formula; space group; case; measured; method; cell volume per atom [Å^3/atom]
TaAs; P6₃mc, No. 186; -; -; DFT (r2SCAN); 18.6
VNbO₄; Cmmm, No. 65; biaxially strained by +0.5% in the (100) plane; -; DFT (PBE); 11.2
trigonal Se; P3₁21, No. 152; -; volume = 27.26 Å³/atom (diffraction); TPSS; 27.9
MgZn3O4; P3m1; -; -; DFT (PBEsol); 11.9
HfSnSi₂O₈; I4̄m2, No. 119; -; -; DFT (r2SCAN); 10.7
ordered Hg₀.₅Zn₀.₅S₀.₅Te₀.₅; R3m, No. 160; at p = 2 GPa; -; DFT (r2SCAN); 26.3
Co₃Cu₃Ni₂; Pmm2, No. 25; -; -; DFT (PBEsol); 10.7
ordered WSe₀.₅Te₁.₅; P3m1, No. 156; -; -; optB88-vdW; 25.6
fluorite-type PtGa₂; Fm3̄m, No. 225; -; volume = 17.21 Å³/atom (diffraction); DFT (PBEsol); 17.3
cubic RuTe₂; -; biaxially strained by +2% in the (001) plane; unstrained RuTe2 (Pa-3): volume = 21.75 Å³/atom (diffraction); PET-OMat-S (machine-learned potential); 23.1
theta-Al₂O₃; -; biaxially strained by +1.6% in the (001) plane; unstrained Al2O3 (C2/m): volume = 9.37 Å³/atom (diffraction); DFT (PBE); 9.9
WSnS₄; P6̄m2, No. 187; at p = 1.5 GPa; -; rev-vdW-DF2; 19.4